Computed values

Compound & Symmetry & System & Theory & Remark & Result & experimental value \\
\hline
zinc-blende GaAs & - & W-for-Ga substitution, substituted fraction x = 1/16 & HSE06 hybrid DFT & doubtful: it includes the strain energy of another functional's geometry & substitution energy 4.00 eV & - \\
Y5HfN6 & C2/m, monoclinic & (010) surface plane, d_slab = 15.2 Å & HSE12s & - & theoretical band gap 0.00 eV & - \\
Mn2Co3Si & Cmmm & - & r2SCAN meta-GGA & - & lowest optical phonon at the zone centre (negative if imaginary) 153.7 cm⁻¹ & - \\
NbAu2 & P6/mmm, hexagonal & Zr-for-Au substitution, 8.33% Zr doping & OFR2 & - & density of states within about 0.4 eV of the Fermi level 0.622 states/eV per atom & - \\
CrGe2 & Pnma, orthorhombic & (001) surface plane, d_slab = 8.2 Å & HSE06 hybrid DFT & doubtful & work function 4.02 eV & - \\
CaYAgS3 & P2_1/m, monoclinic & (010) surface plane, d_slab = 7.8 Å & r2SCAN meta-GGA & - & ionization potential 5.44 eV & - \\
RhCu2Al4 & Cmmm, orthorhombic & Fe-for-Cu substitution, substituted fraction x = 1/8 & DFT (PBEsol) & - & lattice constant a 6.000 Å; lattice constant b 8.113 Å; lattice constant c 4.054 Å; mean distance from the doped site to its 12 nearest neighbours 2.613 Å; change in volume per atom -0.523 % & - \\
CsGeBiBr6 & P312, trigonal & (11-20) surface plane, d_slab = 10.9 Å & WC & - & theoretical smallest direct gap 2.674 eV & - \\
Ca2Sb2O7 & Imma & Sn substituting for Sb (site 1 of 2), 1 in 8 & HSE06 hybrid DFT & - & theoretical widest gap near the Fermi level 3.158 eV; theoretical gap between filled and empty levels 0.489 eV; net spin moment of the cell 1 μB; largest spin moment on one atom 0.382 μB & undoped Ca2Sb2O7 (orthorhombic, Imma): band gap = 4.5 eV (powder, UV-vis diffuse reflectance) \\
Ti3In & Pm-3m, cubic & (111) surface plane, d_slab = 11.9 Å & DFT (PBEsol) & - & surface energy 1.86 J/m² & - \\
MgTe & P4_2/mnm, tetragonal & neutral Te monovacancy, 32-atom cell, Mg-rich growth conditions & DFT-LDA & doubtful: it includes the strain energy of another functional's geometry & formation energy 2.10 eV & - \\
SrAl2H2 & - & (11-20) slab, thickness ≈ 14 Å & DFT (PBEsol) & - & lattice constant a 4.541 Å; lattice constant b 7.803 Å; height between the outermost atoms 11.34 Å & - \\
Ti4MnCu & P4/mmm, tetragonal & Hf-for-Ti substitution (13-fold site), substituted fraction x = 1/16 & PBEsol+DMFT & - & largest lasting moment of a d shell in the paramagnet 0.431 μB; largest instantaneous moment of a d shell 1.869 μB & - \\
SrLaPSe & R3m, rhombohedral & neutral Se on the P site, periodic cell with 28 atoms & r2SCAN meta-GGA & - & theoretical widest gap near the Fermi level 1.311 eV; theoretical gap between filled and empty levels 0.000 eV & - \\
TiNb2Si2 & P4/mbm, tetragonal & In-for-Si substitution, substituted fraction x = 1/12 & r²SCAN-L & - & density of states within about 0.4 eV of the Fermi level 0.364 states/eV per atom & - \\
In4AlP4Sb & Cm & - & MACE-MPA-0 (machine-learned potential) & without LO-TO splitting & highest zone-center phonon frequency 406 cm⁻¹ & - \\